Calculated properties

1. Ca1 K1 O6 Ta1 Zr1 [No. 216], at 6 GPa: HSE06@PBE calculated bandgap 4.67 eV
2. cadmium zinc oxide CdZn$_{3}$O$_{4}$ [No. 160]: r2SCAN0 calculated bandgap 2.49 eV; vs observed: CdZn3O4 (alloy, P63mc): band gap = 2.46 eV (film, near-band-edge luminescence)
3. Mo2GaC MAX phase [P63/mmc], +0.75% biaxial strain in the (0001) plane: GGA-PBE calculated bandgap 0.00 eV; vs observed: unstrained Mo2GaC (P63/mmc): band gap = 0 eV (a metal, no gap)
4. Ge1 O6 Pb2 Zr1 [No. 25]: HSEsol calculated bandgap 3.33 eV
5. LaMg2Ge2 [P-3m1]: LAK calculated bandgap 0.00 eV
6. GeSiO4 [Cmmm], +3% shear strain between [001] and [010]: HSE06@PBE calculated bandgap 4.61 eV
7. WMoS2Se2 [P3m1], -2.4% biaxial strain in the (0001) plane: HSE06@PBE calculated bandgap 0.86 eV; vs observed: WMoS2Se2 (alloy, P63/mmc): optical gap = 1.74 eV (nanostructure, UV-Vis absorbance)
8. Ba1 Ge1 H2 O4 [No. 122]: vdW-DF-cx calculated bandgap 4.38 eV
9. Ag6AlBi [Pmm2], uniaxial strain ε = -0.75% along [010]: r²SCAN calculated bandgap 0.00 eV
10. wurtzite lithium bromide [No. 186], -4.5% uniaxial strain along [1-100], other dimensions held: B3PW91 calculated bandgap 6.71 eV; vs observed: unstrained LiBr (rock salt, Fm-3m): band gap = 7.6 eV (mostly low-temperature values)
11. Nb1 O6 Pb2 Sb1 [No. 25]: GGA-PBEsol calculated bandgap 0.00 eV
12. LuLaTe6, sheet, +1.5% biaxial strain in its plane: vdW-DF-C09 calculated bandgap 0.00 eV
13. h-magnesium oxide [No. 194]: GLLB-SC calculated bandgap 6.70 eV; vs observed: MgO (magnesia, Fm-3m): band gap = 7.8 eV
14. Co6 Ge1 Si5 [No. 25]: AM05 calculated bandgap 0.00 eV
15. ZrSnS2Se2 [C2]: r²SCAN calculated bandgap 1.34 eV
16. La2O3 [Pbcn]: r²SCAN calculated bandgap 4.42 eV; vs observed: La2O3 (P-3m1): band gap = 6.0 eV (indirect, approximate)
17. TiSiO4 [F-43m]: GW (G0W0 from PBEsol) calculated bandgap 7.08 eV
18. C1 N4 Ti5 [No. 71], -2.4% uniaxial strain along [001]: DFT-LDA calculated bandgap 0.00 eV
19. WReSe4 [P-6m2], at 3 GPa: optB88-vdW calculated bandgap 0.00 eV
20. bismuth tantalate [No. 65], on the lattice of BiVO4: optB88-vdW calculated bandgap 1.23 eV; vs observed: unstrained BiTaO4 (P-1): band gap = 2.77 eV (powder, UV-visible diffuse reflectance)
21. ferrous chloride [No. 166], +0.75% biaxial strain in the (0001) plane: vdW-DF2 calculated bandgap 0.00 eV
22. ErNbO2 [R-3m]: GGA-PBEsol calculated bandgap 0.00 eV
23. Bi3 S6 Sb1 [No. 166]: PBE0@PBE calculated bandgap 1.38 eV
24. NbSiC2 [P3m1], +1.5% uniaxial strain along [1-100], other dimensions held: AM05 calculated bandgap 0.00 eV
25. potassium tantalum oxide K$_{3}$TaO$_{8}$ [No. 121], -0.75% biaxial strain in the (001) plane: DFT-LDA calculated bandgap 3.05 eV
26. O3-lithium cobalt oxide: GGA-PBEsol calculated bandgap 0.91 eV
27. strontium calcium titanium oxide SrCaTi$_{2}$O$_{6}$ [No. 123]: GGA-PBE calculated bandgap 1.87 eV
28. Ni [Fm-3m], +1.5% biaxial strain in the (001) plane, other dimensions held: r²SCAN calculated bandgap 0.00 eV; vs observed: unstrained Ni (Fm-3m): band gap = 0 eV (a metal, no gap)
29. scandium aluminum nitride Sc$_{2}$AlN$_{3}$ [No. 71], +0.5% biaxial strain in the (001) plane: r²SCAN calculated bandgap 0.92 eV
30. Bi3 Ge4 Sc1 Te10 [No. 6], +1.5% biaxial strain in the (001) plane, other dimensions held: DFT-LDA (remark: doubtful) calculated bandgap 0.35 eV
31. SnHgSeTe [R3m]: HSE calculated bandgap 0.00 eV
32. In4AlP5 [Cm], -2.25% uniaxial strain along [010], other dimensions held: GGA-PBEsol calculated bandgap 0.99 eV; vs observed: Al0.2In0.8P (P63mc): band gap = 1.8 eV (nanostructure, 300 K, broad cathodoluminescence peak assigned to the shell)